DFT results

Q: What does hybrid DFT (HSE06) give for orthorhombic CuS2Tm (Pnma) (remark: 4f levels left out)?
A: The calculated minimum direct band gap is 2.75 eV.

Q: What does r²SCAN+rVV10 give for orthorhombic Cd3Se4Tl2 (Ibam)?
A: The ρ is 6.92 g/cc and the atomization energy per atom is 2.74 eV atom⁻¹.

Q: What does hybrid DFT (HSE06) give for tetragonal KLaO8W2 (P4/nnc)?
A: The calculated minimum direct band gap is 5.92 eV, the ρ is 5.81 g/cc and the formation energy with respect to competing phases is 18 meV/atom.

Q: What does hybrid DFT (HSE06) give for tetragonal ClO3ScSr2 (P4/nmm)?
A: The calculated energy band gap is 5.55 eV.

Q: What does DFT (r2SCAN) give for tetragonal B2FeSc2 (P4/nmm) (remark: the magnetic order is undecided)?
A: The maximum local moment m_max is 1.85 μB, the saturation magnetic polarisation J_s is 0.18 T, the absolute DOS spin polarization at E_F is 28 % and the energy of the lowest non-ferromagnetic order relative to the ferromagnetic state is 0.0 meV per magnetic atom.

Q: What does r²SCAN+rVV10 give for CuPt-type As2GaIn?
A: The net magnetic moment μ is 0.00 μB per atom.

Q: What does hybrid DFT (HSE06) give for triclinic MgO7S2 (P1)?
A: The volume is 13.4 Å^3/atom.

Q: What does hybrid DFT (HSE06) give for tetragonal As3KZn4 (P4/mmm)?
A: The calculated minimum direct band gap is 0.79 eV.

Q: What does DFT (r2SCAN) give for monoclinic GeLi (P2/m)?
A: The ρ is 4.25 g/cc, the formation energy with respect to competing phases is 51 meV/atom, the atomization energy per atom is 2.98 eV atom⁻¹ and the electronic DOS g(E_F) is 0.23 per eV per atom.
Experiment gives GeLi (I41/a) a density of 3.75 g/cm³.

Task: estimate the DFT (r2SCAN) result for Tl2CdBr4 (P42/mcm).
Answer: volume 34.6 Å^3/atom

Task: estimate the r²SCAN+rVV10 result for tetragonal SnTe5Tl2 (I4/mcm).
Answer: volume 33.4 Å^3/atom

Q: What does hybrid DFT (HSE06) give for tetragonal F4IRb (I4/mcm)?
A: The calculated energy band gap is 4.55 eV.

Q: What does r²SCAN+U give for Sr3CrO5 (P63mc)?
A: The ρ is 4.37 g/cc and the formation energy with respect to competing phases is 30 meV/atom.

Task: estimate the r²SCAN+rVV10 result for monoclinic CuNi4O5 (C2/m).
Answer: volume 9.1 Å^3/atom

Task: estimate the r²SCAN+rVV10 result for monoclinic LiO6Pb2Rb3 (C2/m).
Answer: volume 15.7 Å^3/atom

Q: What does DFT (r2SCAN) give for hexagonal B2Co3Zr (P6/mmm) (spin-restricted)?
A: The heat of formation is -0.47 eV atom⁻¹.

Task: estimate the r²SCAN+U result for BaYCo2O5 (P4mm).
Answer: volume 12.7 Å^3/atom
When BaYCo2O5 (P4/mmm) is measured, the volume is 12.61 Å³/atom (diffraction).

Q: What does r²SCAN+D4 give for orthorhombic AuITe2 (Pmma)?
A: The heat of formation is -0.12 eV atom⁻¹.

Task: estimate the DFT (r2SCAN) result for Cu2CoGeS4 (I-42m).
Answer: ρ 4.43 g/cc, formation energy with respect to competing phases -8 meV/atom and atomization energy per atom 3.98 eV atom⁻¹
In the lab, it shows a density of 4.36 g/cm³ (tetragonal, from X-ray lattice parameters).

Q: What does DFT (PBE) give for tetragonal NbNi5Te2 (I4/mmm) (compare: mixture)?
A: The volume per atom (PBE) is 17.09 Å^3/atom and the formation energy ΔE_f at the Perdew–Burke–Ernzerhof level is -0.244 eV atom⁻¹.

Q: What does DFT (r2SCAN) give for triclinic LiS2W (P-1)?
A: The heat of formation is -0.97 eV atom⁻¹.

Task: estimate the DFT (r2SCAN) result for orthorhombic PtScTi (Pnma).
Answer: shear modulus 46 GPa and tensile modulus 125 GPa

Q: What does optB86b-vdW give for rhombohedral ClOTl (R-3m)?
A: The net magnetic moment μ is 0.00 μB per atom.

Q: What does DFT (r2SCAN) give for cubic LuMg3 (Fm-3m)?
A: The ρ is 4.35 g/cc, the formation energy with respect to competing phases is 10 meV/atom, the atomization energy per atom is 2.39 eV atom⁻¹ and the electronic DOS g(E_F) is 0.47 per eV per atom.

Q: What does r²SCAN+rVV10 give for tetragonal Br5HgTl3 (I4/mcm)?
A: The ρ is 7.08 g/cc, the formation energy with respect to competing phases is 26 meV/atom and the atomization energy per atom is 2.50 eV atom⁻¹.

Task: estimate the r²SCAN+rVV10 result for SrTa2O6 (Pbcn).
Answer: heat of formation -3.30 eV atom⁻¹

Task: estimate the r²SCAN+U result for hexagonal CsFe2O4 (P-62c).
Answer: net magnetic moment μ 0.00 μB per atom

Q: What does DFT (r2SCAN) give for orthorhombic K2P2Pt (Cmcm)?
A: The ρ is 4.21 g/cc, the formation energy with respect to competing phases is 20 meV/atom and the atomization energy per atom is 3.49 eV atom⁻¹.

Q: What does DFT (PBE) give for tetragonal PuSb2Si2Zr2 (I4/mmm)?
A: The volume is 21.9 Å^3/atom.

Q: What does DFT (r2SCAN) give for rhombohedral Ba2Pd3Zn14 (R3m)?
A: The volume is 17.1 Å^3/atom.

Q: What does DFT (PBE) give for V3BC2 (Cmcm)?
A: The volume is 9.1 Å^3/atom.

Q: What does a test of r²SCAN+U's magnetic order (no splitting calculated) give for orthorhombic FeMnO3 (Ibca)?
A: The HSE06-calculated average altermagnetic (AM) splitting of opposite-spin bands is 0.000 eV.